DFT results

Calculations on orthorhombic TiRuAuPt (Pmmm) with r2SCAN meta-GGA yield a D_calc of 14.89 g/cm^3, a ⟨d_NN⟩ of 2.727 Å, a length of lattice vector a of 3.786 Å, a length of lattice vector b of 3.926 Å, a unit cell dimension c of 4.061 Å and a mean bond length between the Au site and its 12 nearest neighbours of 2.776 Å.
With r2SCAN meta-GGA, we obtain for monoclinic Sr2ZrPbO6 (P21/c) a D_calc of 6.635 g/cm^3, a ⟨d_NN⟩ of 2.185 Å, a length of lattice vector a of 5.828 Å, a length of lattice vector b of 5.910 Å, a unit cell dimension c of 10.12 Å and a lattice angle β of the conventional cell of 125.1 deg.
Calculations on trigonal VSnS3Te (P3m1) with r2SCAN+D3(BJ) yield a D_calc of 4.952 g/cm^3, a ⟨d_NN⟩ of 2.549 Å, a length of lattice vector a of 3.583 Å, a unit cell dimension c of 11.87 Å and a mean bond length between the V site and its 6 nearest neighbours of 2.437 Å.
With r2SCAN meta-GGA, we obtain for orthorhombic AlPt2In (Cmcm) a D_calc of 12.59 g/cm^3, a ⟨d_NN⟩ of 2.591 Å, a length of lattice vector a of 5.555 Å, a length of lattice vector b of 12.35 Å, a unit cell dimension c of 4.093 Å and a mean bond length between the Al site and its 12 nearest neighbours of 2.827 Å.
Calculations on tetragonal Nd2BiO2 (I4/mmm) with GGA-PBEsol yield a D_calc of 8.368 g/cm^3, a ⟨d_NN⟩ of 2.537 Å, a length of lattice vector a of 3.927 Å, a unit cell dimension c of 13.63 Å and a mean bond length between the Nd site and its 4 nearest neighbours of 2.278 Å. As measured, it has a = 3.993 Å (powder).
Calculations on LaCeY6Ag4 (I4/mmm) with GGA-PBEsol yield a D_calc of 6.744 g/cm^3, a ⟨d_NN⟩ of 3.161 Å, a length of lattice vector a of 5.042 Å, a unit cell dimension c of 24.10 Å, an average nearest-neighbor distance around La (CN = 12) of 3.523 Å and an average nearest-neighbor distance around Ce (CN = 12) of 3.523 Å.
With r2SCAN meta-GGA, we obtain for CuTi2SbP2 (Pmm2) a D_calc of 5.881 g/cm^3, a ⟨d_NN⟩ of 2.587 Å, an average nearest-neighbor distance around Sb (CN = 5) of 2.755 Å and an average nearest-neighbor distance around P (CN = 5) of 2.609 Å.
With r2SCAN meta-GGA, we obtain for tetragonal B2NSb (I-42d) a D_calc of 5.916 g/cm^3, a ⟨d_NN⟩ of 1.833 Å, a length of lattice vector a of 4.528 Å, a unit cell dimension c of 8.617 Å and a mean bond length between the Sb site and its 4 nearest neighbours of 2.236 Å.
With r2SCAN meta-GGA, we obtain for hexagonal potassium hydride (KH) (P63/mmc) a D_calc of 1.487 g/cm^3, a ⟨d_NN⟩ of 2.822 Å, a length of lattice vector a of 3.891 Å, a unit cell dimension c of 6.832 Å and a mean bond length between the K site and its 6 nearest neighbours of 2.822 Å. In the lab, KH (Fm-3m) shows a density of 1.4 g/cm³.
Calculations on monoclinic SnSi3O8 (C2/m) with r2SCAN meta-GGA yield a D_calc of 5.227 g/cm^3, a ⟨d_NN⟩ of 1.801 Å, a length of lattice vector a of 8.560 Å, a length of lattice vector b of 5.655 Å, a unit cell dimension c of 4.346 Å and a lattice angle β of the conventional cell of 91.70 deg.
Calculations on monoclinic Sn2Ge3Si3 (Cm) with r2SCAN meta-GGA yield a D_calc of 4.580 g/cm^3, a ⟨d_NN⟩ of 2.446 Å, a length of lattice vector a of 13.63 Å, a length of lattice vector b of 4.099 Å, a unit cell dimension c of 7.110 Å and a lattice angle β of the conventional cell of 99.94 deg.
With r2SCAN meta-GGA, we obtain for tetragonal MnRuSn4 (I422) a D_calc of 8.745 g/cm^3, a ⟨d_NN⟩ of 2.802 Å, an average nearest-neighbor distance around Mn (CN = 10) of 2.816 Å and an average nearest-neighbor distance around Ru (CN = 10) of 2.816 Å.
Calculations on trigonal SnPb5S6 (P-31m) with r2SCAN meta-GGA yield a D_calc of 6.998 g/cm^3, a ⟨d_NN⟩ of 2.973 Å, a length of lattice vector a of 7.101 Å, a unit cell dimension c of 7.320 Å and a mean bond length between the S site and its 6 nearest neighbours of 2.992 Å.
With r2SCAN meta-GGA, we obtain for Cs2ZrCl4Br2 (C2/m) a D_calc of 3.656 g/cm^3, a ⟨d_NN⟩ of 2.783 Å, a length of lattice vector a of 12.99 Å, a length of lattice vector b of 7.448 Å, a unit cell dimension c of 6.185 Å and a lattice angle β of the conventional cell of 90.90 deg.
With r2SCAN meta-GGA, we obtain for orthorhombic Fe3Sn2Pb (Amm2) a D_calc of 8.853 g/cm^3, a ⟨d_NN⟩ of 2.663 Å, an average nearest-neighbor distance around Sn (CN = 6) of 2.714 Å and an average nearest-neighbor distance around Pb (CN = 6) of 2.810 Å.
With r2SCAN meta-GGA, we obtain for monoclinic CsK2Ac3Te6 (C2/m) a D_calc of 5.245 g/cm^3, a ⟨d_NN⟩ of 3.421 Å, a length of lattice vector a of 8.449 Å, a length of lattice vector b of 14.63 Å, a unit cell dimension c of 8.948 Å and a lattice angle β of the conventional cell of 108.4 deg.
Calculations on NaLi2S9 (Imm2) with r2SCAN meta-GGA yield a D_calc of 2.144 g/cm^3, a ⟨d_NN⟩ of 2.184 Å, a length of lattice vector a of 6.706 Å, a length of lattice vector b of 10.41 Å, a unit cell dimension c of 7.222 Å and a mean S NN distance of 1.994 Å.
Calculations on hexagonal MoGeSi (P-62m) with GGA-PBEsol yield a D_calc of 7.297 g/cm^3, a ⟨d_NN⟩ of 2.535 Å, a length of lattice vector a of 6.839 Å, a unit cell dimension c of 3.315 Å and a mean bond length between the Mo site and its 12 nearest neighbours of 2.805 Å.
Calculations on trigonal Pb2CGe (P3m1) with r2SCAN meta-GGA yield a D_calc of 8.300 g/cm^3, a ⟨d_NN⟩ of 2.446 Å, a length of lattice vector a of 4.092 Å, a unit cell dimension c of 20.65 Å and an average distance from the Pb site to the atoms in its nearest-neighbour shell of 2.473 Å.
With r2SCAN meta-GGA, we obtain for cubic CdRhNiPb (F-43m) a D_calc of 12.02 g/cm^3, a ⟨d_NN⟩ of 2.785 Å, a length of lattice vector a of 6.431 Å and a mean bond length between the Pb site and its 8 nearest neighbours of 2.785 Å.
Calculations on Sn2PtTe6 (P-3m1) with r2SCAN+rVV10 yield a D_calc of 7.442 g/cm^3, a ⟨d_NN⟩ of 2.871 Å, a length of lattice vector a of 4.114 Å, a unit cell dimension c of 18.24 Å and a mean bond length between the Te site and its 3 nearest neighbours of 2.875 Å.
Calculations on monoclinic Sn2TaSe4Te2 (C2/m) with rVV10 yield a D_calc of 6.443 g/cm^3, a ⟨d_NN⟩ of 2.727 Å, a length of lattice vector a of 14.04 Å, a length of lattice vector b of 3.820 Å, a unit cell dimension c of 9.634 Å and a lattice angle β of the conventional cell of 99.29 deg.
With r2SCAN meta-GGA, we obtain for orthorhombic ZrTi3Pb2O4 (Amm2) a D_calc of 7.692 g/cm^3, a ⟨d_NN⟩ of 2.260 Å, a length of lattice vector a of 5.023 Å, a length of lattice vector b of 5.021 Å, a unit cell dimension c of 12.21 Å and an average nearest-neighbor distance around Zr (CN = 4) of 2.098 Å.
Calculations on Sr2MgAl (R3m) with r2SCAN meta-GGA yield a D_calc of 2.362 g/cm^3, a ⟨d_NN⟩ of 3.164 Å, a length of lattice vector a of 4.916 Å, a unit cell dimension c of 22.83 Å and a mean bond length between the Al site and its 3 nearest neighbours of 2.838 Å.